Calculated properties

At the r2SCAN+rVV10 level, ScHfSb (#129) shows an elongation of the equilibrium shape of 1, a flatness of the equilibrium shape of 1.4, a share of the equilibrium shape on its main form of face of 31 %, a mean surface energy of the equilibrium shape of 1.37 J/m², a formation energy of a 5 nm particle of -0.521 eV per atom and a sphericity of the equilibrium shape of 0.92.
According to r2SCAN, Rb2LiYI6 (Fm-3m) has a net moment of 0.00 μB/atom.
At the RPBE level, a (101) slab of AuIn (#62) shows a work function of 3.92 eV.
At the derived from a search for surface states (r2SCAN) level, SrUO4 (strontium monouranate) (#166) shows a share of the crystal's semilocal gap that the face keeps of 97 %.
At the r2SCAN level, the (110) surface of MgHgCd2Se4 (I-42m) shows a surface energy of 0.36 J/m2.
According to r2SCAN, ordered Ba0.4Ca0.6AlSi (#187) has an energy of the cheapest swap of two unlike atoms of 0.47 eV.
At the r2SCAN level, CdBe4Te5 (#82) shows a bulk modulus of 54 GPa.
According to r2SCAN, LiSc2GaO (#123) has a net moment of 0.00 μB/atom.
At the r2SCAN level, HfZr27Te26 (Amm2) (no spin) shows an energy of formation of -0.94 eV/atom.
According to the study of a defect (r2SCAN+rVV10, against HSE06's band edges), an interstitial Na atom (Na_i) in Bi7RhBr8 (#14) has a defect's formation energy in mid-gap, under the growth that favours it of 0.62 eV and an interstitial's formation energy in mid-gap, from its element of -1.94 eV.
At the r2SCAN level, FeNi8 (#139) shows a net moment of 0.96 μB/atom.
According to r2SCAN, Zr2Se (Pnma) has a density of 7.16 g/cm³, an energy above competing phases of 21 meV/atom, a cohesive energy of 5.67 eV/atom and a states at Fermi level of 0.63 per eV per atom.
At the r2SCAN level, La3NiSi3 (Imm2) shows a volume of 23.6 Å³/atom.
According to r2SCAN+rVV10, SrNi4As2 (#166) has a volume of 15.3 Å³/atom.
At the r2SCAN level, a (10-1) slab of CoSn2 (cobalt distannide) (#12) shows a surface energy of 0.97 J/m2.
At the r2SCANh level, SrNi4O8 (#166) shows a net moment of 0.00 μB/atom.
According to r2SCAN, La2Cu5Ga3 (#99) has a density of 7.40 g/cm³, an energy above competing phases of 46 meV/atom, a cohesive energy of 3.96 eV/atom and a states at Fermi level of 0.50 per eV per atom.
When SrBi2Ta2O9 (Cmc21) is measured, the volume is 14.20 Å³/atom (diffraction). According to r2SCAN, Aurivillius-phase strontium bismuth tantalum oxide (#36) has a volume of 13.8 Å³/atom.
According to r2SCAN+rVV10, Mg4Se3S (R3m) has a bulk modulus of 53 GPa.
At the r2SCAN level, CuMg2InS4 (#121) shows a density of 3.37 g/cm³, an energy above competing phases of 27 meV/atom and a cohesive energy of 3.82 eV/atom.
At the LDA level, CaPdSi (#14) (compare: mixture) shows a volume in LDA of 18.42 Å³ per atom and a formation energy in LDA of -0.861 eV per atom.
According to r2SCAN+rVV10, HoY3O6 (#206) has an energy of formation of -3.94 eV/atom.
At the r2SCAN level, Mg6GaSn2 (#71) shows a density of 3.41 g/cm³, an energy above competing phases of 21 meV/atom, a cohesive energy of 2.38 eV/atom and a states at Fermi level of 0.29 per eV per atom.
In the lab, LuS (Fm-3m) shows a volume of 19.12 Å³/atom (diffraction). At the r2SCAN+rVV10 level, rock-salt LuS (Fm-3m) shows a volume of 19.1 Å³/atom.
Experiment gives Cu2CdGeSe4 (I-42m) a band gap of 1.2 eV (α, stannite type). According to HSE06, stannite Cu2CdGeSe4 (I-42m) has a computed least direct gap of 0.87 eV and a computed band gap with spin-orbit coupling of 0.80 eV.
According to the study of a defect in HSE06 (with r2SCAN's lattice and size correction), a substitutional Br impurity at the O site (BrO) in Ba4Sn3O10 (#64) has a defect's donor level by HSE06, below the conduction-band bottom of 1.05 eV, a defect's acceptor level by HSE06, above the valence-band top of 3.67 eV and a defect's deepest level by HSE06, from the nearer band edge of 1.05 eV.
At the r2SCAN level, a (201) slab of Tb3ThN4 (#65) shows a surface energy of 1.08 J/m2.
At the r2SCAN level, a (10-10) slab of Cs3Mo15Te17 (#176) shows an adsorption energy of H by r2SCAN of 0.22 eV, an adsorption energy of S by r2SCAN of -0.08 eV and an adsorption energy of H less that of S by r2SCAN of 0.30 eV.
According to r2SCAN, harmonic, Tm2AlTe (#63) has a lowest optical phonon at Γ (negative if imaginary) by r2SCAN of 48 cm⁻¹, a highest phonon at Γ without the LO shift by r2SCAN of 319 cm⁻¹, a lowest phonon among the waves that double the cell (negative if imaginary) by r2SCAN of 28 cm⁻¹, a most imaginary phonon (negative, or 0 if there is none) by r2SCAN of 0 cm⁻¹, a top of the phonon spectrum by r2SCAN of 319 cm⁻¹ and a mean phonon frequency by r2SCAN of 136 cm⁻¹.
At the r2SCAN level, Pd13Hg3 (#139) shows a bulk modulus of 164 GPa.
At the r2SCAN level, LaCu4Al2 (#139) shows a mean energy of a set of vacancies of 0.89 eV.
According to r2SCAN, SiSe (silicon monoselenide) (#36) has a computed band gap of 0.50 eV.